Calculated properties

Calculations on Ge3Hg4S4Sn (P3m1) (cell parameters taken from Hg4SnPb3S4) with DFT-HSE06 yield a calculated smallest valence-to-conduction band gap at the same k-point of 1.442 eV.

In experiments on BaCd2P2 (P-3m1), the band gap is 1.46 eV (powder, photoluminescence). With DFT-HSE06, we obtain for BaCd2P2 (P-3m1) a calculated smallest valence-to-conduction band gap at the same k-point of 1.383 eV.

As measured, unstrained Sn (tetragonal, I41/amd) has a = 5.832, c = 3.182 Å (powder, 298 K, X-ray diffraction). As measured, unstrained Sn (β (white, body-centred tetragonal), I41/amd) has a density of 7.29 g/cm³. Calculations on beta-Sn (I41/amd) (-2% biaxial strain in the (110) plane) with DFT-r2SCAN yield a unit-cell parameter a of 5.851 Å, a cell length c of 3.142 Å, a ρ of 7.335 g cm⁻³, a mean nearest-neighbour distance of 3.029 Å, a distance from tin to the closest atom in its first coordination shell of 3.029 Å and a maximum distance from Sn to its first-shell neighbors of 3.142 Å.

With DFT-PBEsol, we obtain for Bi2GeSTl4 (I-42m) a DOS within ~0.2 eV of E_F of 0.243 states/eV per atom.

Calculations on Na2LiN9 (C2/m) with PBEsol+D3(BJ)-ATM yield a frequency of the lowest Γ-point optical mode (negative values denote imaginary frequencies) of 87.13 cm⁻¹, a mean high-frequency relative permittivity of 2.589 and a static refractive index n(0) averaged over directions of 1.609.

With DFT-r2SCAN, we obtain for MnFePt2Ni8 (C2/m) a DOS within ~0.4 eV of E_F of 0.761 states/eV per atom, a spin polarization around the Fermi energy of -59.94 %, a highest Γ-point phonon frequency of the simulation cell of 283.3 cm⁻¹, a highest spin moment of any atom of 3.821 Bohr magnetons and a mixing enthalpy with respect to Cmmm MnPtNi4 and Cmmm FePtNi4 of -2.798 meV/atom.

With r2SCAN+D3(BJ)-ATM, we obtain for Al4As4SZn (R3m) (+2.4% (0001) biaxial strain) a volume of 23 Å^3/atom.

Calculations on Ruddlesden-Popper barium orthostannate (I4/mmm) with PBEsol0 yield a calculated smallest valence-to-conduction band gap at the same k-point of 5.744 eV.